{"compound": "hexagonal ordered Ba0.5Sr0.5RuO3", "space_group": "P63/mmc, #194", "system": "P = 6 GPa", "method": "DFT-r2SCAN", "cell parameter a [Å]": 5.595, "c-axis lattice parameter [Å]": 9.288, "ρ_calc [g/cm^3]": 6.900, "average nearest-neighbor distance [Å]": 2.133, "shortest center-to-vertex distance in the O coordination polyhedron [Å]": 1.954, "distance from oxygen to the furthest atom in its first coordination sphere [Å]": 1.988}
{"compound": "tetragonal C1 Ge1 Si1", "space_group": "I-4m2, #119", "system": "+1.5% isotropic strain within the (001) plane", "method": "DFT-r2SCAN", "cell parameter a [Å]": 3.433, "c-axis lattice parameter [Å]": 14.52, "ρ_calc [g/cm^3]": 4.375, "average nearest-neighbor distance [Å]": 2.049, "shortest center-to-vertex distance in the C coordination polyhedron [Å]": 1.991, "distance from carbon to the furthest atom in its first coordination sphere [Å]": 2.044}
{"compound": "orthorhombic B4 Mo1 Nb1 Re1 V1", "space_group": "Amm2, #38", "system": "+0.5% isotropic strain within the (100) plane", "method": "DFT-r2SCAN", "cell parameter a [Å]": 12.22, "cell length b [Å]": 3.168, "c-axis lattice parameter [Å]": 8.445, "ρ_calc [g/cm^3]": 9.535, "average nearest-neighbor distance [Å]": 2.054, "shortest center-to-vertex distance in the Re coordination polyhedron [Å]": 2.279}
{"compound": "SiSn", "space_group": "F-43m", "system": "+1.5% biaxial strain in the (111) plane", "method": "DFT-r2SCAN", "cell parameter a [Å]": 6.063, "ρ_calc [g/cm^3]": 4.376, "average nearest-neighbor distance [Å]": 2.608, "shortest center-to-vertex distance in the Si coordination polyhedron [Å]": 2.608, "distance from silicon to the furthest atom in its first coordination sphere [Å]": 2.631, "perpendicular strain ε_⊥ along the (111) normal [%]": -0.625}
{"compound": "trigonal F9 Ga1 Sc2", "space_group": "P-3m1, #164", "method": "DFT-HSE06", "cell parameter a [Å]": 5.590, "c-axis lattice parameter [Å]": 6.858, "ρ_calc [g/cm^3]": 2.958, "average nearest-neighbor distance [Å]": 1.944, "shortest center-to-vertex distance in the Sc coordination polyhedron [Å]": 2.012, "distance from scandium to the furthest atom in its first coordination sphere [Å]": 2.026}
{"compound": "monoclinic Ag1 Co1 Cu6", "space_group": "P2/m, #10", "method": "DFT-r2SCAN", "cell parameter a [Å]": 4.499, "cell length b [Å]": 2.605, "c-axis lattice parameter [Å]": 8.532, "ρ_calc [g/cm^3]": 9.258, "average nearest-neighbor distance [Å]": 2.531, "lattice angle β of the conventional cell [deg]": 100.5}
{"compound": "post-perovskite iron sesquioxide", "system": "-2.4% isotropic strain within the (001) plane", "observed": "unstrained Fe2O3 (hexagonal, R-3c): density = 5.24 g/cm³", "method": "DFT-r2SCAN", "cell parameter a [Å]": 2.765, "cell length b [Å]": 9.177, "c-axis lattice parameter [Å]": 7.444, "ρ_calc [g/cm^3]": 5.614, "average nearest-neighbor distance [Å]": 1.979, "shortest center-to-vertex distance in the Fe coordination polyhedron [Å]": 1.976}
{"compound": "triclinic Cs1 H5 O8 P2", "space_group": "P-1, #2", "method": "DFT-r2SCAN", "cell parameter a [Å]": 6.811, "cell length b [Å]": 7.789, "c-axis lattice parameter [Å]": 8.121, "ρ_calc [g/cm^3]": 2.814, "average nearest-neighbor distance [Å]": 1.323, "shortest center-to-vertex distance in the H coordination polyhedron [Å]": 0.971}
{"compound": "M'-yttrium tantalate", "space_group": "P2/c, #13", "observed": "a = 5.109, c = 5.296 Å (powder, synchrotron X-ray diffraction, on the paper's own axes); YTaO4 (M' monoclinic, P2/c): density = 7.55 g/cm³ (lightly doped phosphor)", "method": "DFT-HSE06", "cell parameter a [Å]": 5.111, "cell length b [Å]": 5.474, "c-axis lattice parameter [Å]": 5.292, "ρ_calc [g/cm^3]": 7.537, "average nearest-neighbor distance [Å]": 1.971, "lattice angle β of the conventional cell [deg]": 96.51}
{"compound": "MgCu2SiS2TeSe", "space_group": "Cc", "method": "DFT-r2SCAN", "cell parameter a [Å]": 10.84, "cell length b [Å]": 7.881, "c-axis lattice parameter [Å]": 8.161, "ρ_calc [g/cm^3]": 4.290, "average nearest-neighbor distance [Å]": 2.312, "lattice angle β of the conventional cell [deg]": 90.40}
{"compound": "TiCo2NiSi5", "space_group": "P3m1", "system": "+1.6% uniaxial strain along [11-20]", "method": "DFT-r2SCAN", "cell parameter a [Å]": 3.818, "c-axis lattice parameter [Å]": 9.359, "ρ_calc [g/cm^3]": 5.076, "average nearest-neighbor distance [Å]": 2.308, "shortest center-to-vertex distance in the Ni coordination polyhedron [Å]": 2.323, "distance from nickel to the furthest atom in its first coordination sphere [Å]": 2.487}
{"compound": "cubic Cu7 O12 Y1", "space_group": "Im-3, #204", "method": "DFT-r2SCAN", "cell parameter a [Å]": 7.236, "ρ_calc [g/cm^3]": 6.361, "average nearest-neighbor distance [Å]": 1.914}